DFT results

Crystal & Symmetry & Case & Method & Result & lab value \\
\hline
SrMnSnO$_4$ & P2$_1$2$_1$2$_1$ & - & PBE+U & unit-cell parameter a 6.121 angstrom; unit-cell edge length b 6.631 angstrom; c-axis lattice parameter 11.38 angstrom & - \\
GeZrO$_3$ & I4/m & at 0.5 GPa & rev-vdW-DF2 & unit-cell parameter a 12.66 angstrom; c-axis lattice parameter 3.890 angstrom; density ρ 4.513 g/cc; mean distance to the closest neighbouring atom 1.930 angstrom; shortest center-to-vertex distance in the Zr coordination polyhedron 1.942 angstrom; longest center-to-vertex distance in the Zr coordination polyhedron 2.055 angstrom & - \\
Ti$_2$VC$_2$N & I4mm & - & DFT-PBEsol & unit-cell parameter a 2.968 angstrom; c-axis lattice parameter 12.69 angstrom; density ρ 5.490 g/cc; mean distance to the closest neighbouring atom 2.086 angstrom & - \\
YBaCuFeO$_5$ & P4mm & (001) plane strained biaxially by -0.5% & DFT-PBE & unit-cell parameter a 3.875 angstrom; c-axis lattice parameter 7.867 angstrom; density ρ 5.983 g/cc; mean distance to the closest neighbouring atom 2.077 angstrom; shortest center-to-vertex distance in the Ba coordination polyhedron 2.781 angstrom; longest center-to-vertex distance in the Ba coordination polyhedron 2.952 angstrom & unstrained YBaCuFeO5 (P4mm): a = 3.871, c = 7.663 Å (powder XRD) \\
Bi$_2$Te$_2$S & R-3m & (0001) plane strained biaxially by +2.4% & PBE+D3(BJ) & unit-cell parameter a 4.349 angstrom; c-axis lattice parameter 28.57 angstrom; density ρ 7.508 g/cc; mean distance to the closest neighbouring atom 3.031 angstrom; shortest center-to-vertex distance in the Te coordination polyhedron 3.058 angstrom; longest center-to-vertex distance in the Te coordination polyhedron 3.058 angstrom & unstrained Bi2Te2S (tetradymite, R-3m): a = 4.238, c = 29.589 Å, density = 7.3 g/cm³ \\
Ta2TiMoS8 & Pmm2 & -0.5% biaxial strain in the (010) plane & r2SCAN+D3(BJ) & unit-cell parameter a 3.256 angstrom; unit-cell edge length b 12.20 angstrom; c-axis lattice parameter 5.701 angstrom; density ρ 5.589 g/cc; mean distance to the closest neighbouring atom 2.430 angstrom; shortest center-to-vertex distance in the Ta coordination polyhedron 2.447 angstrom & - \\
Sr$_3$CrN$_3$ & P6$_3$/m & at 5 GPa & DFT-PBE & unit-cell parameter a 7.581 angstrom; c-axis lattice parameter 5.171 angstrom; density ρ 4.606 g/cc; mean distance to the closest neighbouring atom 2.111 angstrom; shortest center-to-vertex distance in the Sr coordination polyhedron 2.634 angstrom; longest center-to-vertex distance in the Sr coordination polyhedron 3.126 angstrom & Sr3CrN3 (P63/m) at ambient pressure: a = 7.724, c = 5.249 Å (single crystal, single-crystal X-ray diffraction) \\
TiPtTe$_4$ & P2/m & at 4 GPa & PBE+D3(BJ) & unit-cell parameter a 5.681 angstrom; unit-cell edge length b 3.851 angstrom; c-axis lattice parameter 6.539 angstrom; density ρ 8.748 g/cc; mean distance to the closest neighbouring atom 2.698 angstrom; shortest center-to-vertex distance in the Pt coordination polyhedron 2.670 angstrom & - \\